IrSn4, (100)-oriented slab, about 13 Å thick, with lead in place of the outermost tin | MVS (remark: doubtful) | density of states N(E) averaged over approximately E_F ± 0.2 eV 0.473 states/eV per atom
Mg2RuPt9 [P4/mmm], substitutional Pd on the Ru site (Pd_Ru), 1 out of 4 | DFT-PBEsol (remark: doubtful) | substitutional energy -0.52 eV
Sc9Ni3PtAu5 [Cm], well-separated dopants | DFT-HSE06 (remark: doubtful: it includes the strain energy of another functional's geometry) | defect pairing energy (negative when pairing is favourable) -0.132 eV
B10N8AsP [C222] | GFN1-xTB (tight binding) | energy relative to the composition-weighted average of B5N4P and B5N4As in their I-4m2 forms 2.007 meV per atom
Sr2Au4AgZn3 [C222], substitutional Ni on the Zn site (Ni_Zn) (5-fold site), 1 out of 9 | DFT (LDA) | density of states N(E) averaged over approximately E_F ± 0.4 eV 0.407 states/eV per atom
Mn6Co5Pt [Immm] | DFT-r2SCAN | calculated band gap E_g 0.00 eV
AgGaBr2I2 [P1], neutral Ag antisite on the I site (Ag_I) (site 2 of 2), 30 atoms per supercell, pure elements as reference | r2SCAN+rVV10 | defect formation energy 2.01 eV
HgZn3S3Se [R3m] | DFT-HSE06 | calculated largest energy gap near the Fermi level 1.564 eV | calculated gap between the highest occupied and lowest unoccupied levels 1.564 eV
ScNiSn [F-43m] | DFT-r2SCAN | E_form -0.66 eV per atom
Ti2MoMn3 [P4/mmm], (1 1 0) surface plane, slab thickness = 4.2 Å | DFT-r2SCAN (remark: doubtful) | WF 4.34 eV
mitrofanovite Pt3Te4 [R-3m], substitutional Ga on the Pt site (Ga_Pt) (next to 3 Pt and 3 Te), 1 out of 12 | DFT-HSE06 (remark: doubtful: it includes the strain energy of another functional's geometry) | substitutional energy 1.02 eV
CsRbC2 [Pnma], neutral C vacancy, 32-atom cell | DFT-PBEsol | total magnetic moment per cell 2 μB | maximum local spin moment 1.504 μB
AgSnMnTe3 [P21/m], (0 1 0) surface plane, slab thickness = 8.1 Å | DFT-PBEsol | surface energy γ 0.37 J/m2
V2Pt3 [I4/mmm] | MEAM (force field) | softest optical mode frequency at q = 0 (negative if unstable) 97.53 cm⁻¹
Ge2Bi2STe4 [R3m], neutral Te vacancy defect (Vac_Te) (next to 3 Bi), 36 atoms per supercell, pure elements as reference | r2SCAN+rVV10 | defect formation energy 1.54 eV
Ga6AsP5 [R3] | DFT-PBEsol | median photon energy hν for optical transitions 4.173 eV
BaZnOS [Pca21], (110) surface, 10.2 Å film | DFT-PBEsol | E_vac − E_VBM 4.17 eV
WMn4Al [F-43m], substitutional Fe on the Mn site (Fe_Mn), 1 out of 16 | DFT-r2SCAN | density of states N(E) averaged over approximately E_F ± 0.4 eV 0.741 states/eV per atom | spin polarisation in the vicinity of the Fermi level 45.93 % | maximum local spin moment 1.841 μB
Zr3SSe3Te2 [P3m1], substitutional As on the Te site (As_Te) (site 1 of 2), 1 out of 8 | MS-PBEl (remark: doubtful: it includes the strain energy of another functional's geometry) | substitutional energy 1.09 eV
RbMo3Se3 [P63/m], (0001) surface plane, slab thickness = 8.9 Å | r2SCAN+D3(BJ)-ATM | surface energy γ 1.06 J/m2
avogadrite (potassium borofluoride) | DFT-PBEsol | average volume per atom 13.8 Å³/atom; vs expt.: volume 13.97 Å³/atom (diffraction)
SrAgCu, (11-20) film, about 11 Å thick, with Pd for the outermost Ag | DFT-HSE06 | calculated band gap E_g 0.00 eV
Ge6SSe3Te2 [P3m1], neutral Te vacancy defect (Vac_Te) (site 2 of 2), 36 atoms per supercell, pure elements as reference | MS2 | defect formation energy 2.27 eV
Ca3Mg2Au3 [P63/mcm], neutral Mg antisite on the Ca site (Mg_Ca), simulation box of 32 atoms | r2SCAN+SOC | density of states N(E) averaged over approximately E_F ± 0.4 eV 0.476 states/eV per atom
CaRh2Si2 [I4/mmm] | SevenNet-0 (machine-learned potential) | average volume per atom 16.9 Å³/atom
Ta4Nb3VC8 [P2/m], neutral Ta vacancy defect (Va_Ta) (site 1 of 3), 32 atoms per supercell, pure elements as reference | DFT-r2SCAN | defect formation energy 4.18 eV
YPd2Si [P63/mmc], (10-10) surface plane, slab thickness = 11.0 Å | PBEsol+DMFT | long-time d-shell moment in the paramagnet (maximum over sites) 0.018 μB | maximum instantaneous local moment of a d shell 0.764 μB | quasiparticle mass enhancement 1/Z 1.011
Ba2Ir3O9 [I23], substitutional F on the O site (F_O) (site 1 of 2), 1 out of 18 | DFT-r2SCAN | density of states N(E) averaged over approximately E_F ± 0.4 eV 0.509 states/eV per atom
BaSr2TaN3 [Amm2] | DFT-HSE06 | energy relative to the composition-weighted average of Sr3TaN3 and Ba3TaN3 in their Cmcm forms 21.94 meV per atom
Li3Tl2Br5 [C2/m], neutral Li vacancy defect (Vac_Li) (4-fold site), 30 atoms per supercell, pure elements as reference | DFT-HSE06 (remark: doubtful: it includes the strain energy of another functional's geometry) | defect formation energy 4.26 eV
Hf4NiSi [P4/mcc], neutral Hf vacancy defect (Vac_Hf), 24 atoms per supercell, pure elements as reference | optB88-vdW (remark: doubtful: it includes the strain energy of another functional's geometry) | defect formation energy 3.00 eV
In3N2As [Cm], neutral In vacancy (site 6 of 6), 36-atom cell, from the pure elements | DFT-r2SCAN | defect formation energy 2.14 eV